{"compound": "YScInN3", "space_group": "P3m1", "method": "GW (G0W0@PBE)", "computed direct band gap [eV]": 2.867}
{"compound": "Si5C3", "space_group": "Pm, monoclinic", "method": "vdW-DF2", "density of electronic states g(E) within roughly 0.2 eV on either side of the Fermi level [states/eV per atom]": 0.242}
{"compound": "SnZnS2", "space_group": "P-6m2", "method": "DFT (LDA)", "heat of formation [eV/atom]": -0.49}
{"compound": "1T-ZrTe2", "method": "DFT (LDA)", "compression modulus [GPa]": 35}
{"compound": "Cu2NiSn", "space_group": "F-43m, cubic", "observed": "Cu2NiSn (alloy, Fm-3m): formation enthalpy = -56.39 kJ/mol (298 K, tin solution drop calorimetry)", "method": "WC", "heat of formation [eV/atom]": -0.07}
{"compound": "Sn2Ge5Si5", "space_group": "P1", "system": "+0.75% shear strain between [010] and [001]", "method": "DFT-r2SCAN", "average nearest-neighbour interatomic distance [Å]": 2.443, "minimum first-shell distance around Ge [Å]": 2.402, "maximum first-shell bond length around germanium [Å]": 2.570}
{"compound": "Co2PCl", "space_group": "P-4m2, tetragonal", "method": "DFT-PBE", "V/N [Å³/atom]": 14.9}
{"compound": "AgCuNiSn", "space_group": "Pmm2, orthorhombic", "system": "ε_[001] = -1.5%, uniaxial", "method": "vdW-DF-C09", "density of electronic states g(E) within roughly 0.2 eV on either side of the Fermi level [states/eV per atom]": 0.452}